Calculated properties

At the DFT-PBE level, Ti substituting for Sb (6-fold site) in a sheet of Bi2Sb2S3Te3 (1 in 4) (remark: doubtful) shows an IP of 4.96 eV.
According to r2SCAN+D4, a sheet of In3TeSeS (remark: doubtful) has an IP of 6.04 eV.
According to WC, a (001)-oriented rock-salt gallium nitride surface (8.5 Å film) has an IP of 4.80 eV. When GaN (P63mc) is measured, the ionisation energy is 7.5 eV (p-type; sum of electron affinity and band gap).
At the DFT-r2SCAN level, a (001)-oriented slab of lead(II) sulfide (PbS) (about 15 Å thick) shows an IP of 4.24 eV.
At the DFT-PBEsol level, a (11-20)-oriented ordered Sn0.5Ge0.5 surface (space group No. 156) (8.6 Å film, hydrogen-capped) shows an IP of 4.50 eV.
According to r2SCAN+D3(BJ), a freestanding sheet of GaIn5Se6 (space group No. 8) (1 layer) (remark: doubtful) has an IP of 6.12 eV.
At the DFT-PBEsol level, the (110) surface of MgCdSe2 (space group I-42d) (8.5 Å film) shows an IP of 6.06 eV.
At the DFT-PBEsol level, the (11-20) surface of Mg3P2 (space group P-3m1) (10.3 Å film) shows an IP of 4.40 eV.
According to HSE06@PBE, a freestanding sheet of BiSbSe3 (space group No. 160) (1 layer) (remark: doubtful) has an IP of 5.90 eV.
At the HSE06@PBE level, a (001)-oriented rutile magnesium fluoride surface (space group No. 136) (7.7 Å film) shows an IP of 9.68 eV.
At the PBE+D3(BJ) level, a freestanding sheet of PtSnS4 (space group No. 12) (1 layer) shows an IP of 6.09 eV.
According to DFT-PBE, a (010) slab of titanium dioxide (TiO2) (space group No. 62) (7.5 Å film) has an IP of 7.70 eV. In the lab, TiO2 (phase not stated) shows an ionisation energy of 7.3 eV.
According to DFT-HSE06, a (110) slab of indium antimonide (InSb) (9.2 Å film) has an IP of 4.92 eV. In experiments on it, the ionisation energy is 4.77 eV (single crystal, (110) face, 300 K, p-type, 5e14 cm-3, photoelectric emission).
At the HSEsol level, a sheet of WMoSe4 (space group C2/m) (2 layers) shows an IP of 5.58 eV.
At the DFT-PBE level, a (0001)-oriented beta-tin nitride surface (space group No. 176) (3.5 Å film) shows an IP of 6.06 eV. Measurements on Sn3N4 (Fd-3m) find an ionisation energy of 5.9 eV (film).
According to DFT-PBEsol, a (11-20)-oriented delafossite copper gallium oxide surface (space group No. 166) (8.9 Å film) has an IP of 4.79 eV.